First-principles data

[GW (G0W0 from r2SCAN)] InAuSe2 (space group Pccm), start: r²SCAN: calculated band gap = 2.1 eV
[LAK] Mg3BaKP3 (space group P4/nmm): calculated band gap = 1.5 eV
[HSEsol] InKS2 (space group I-42d): calculated band gap = 3.0 eV
[HSEsol] CdCa2As2 (space group Cmc21): calculated band gap = 1.6 eV; vs lab value: band gap = 1.0 eV (UV/vis absorption)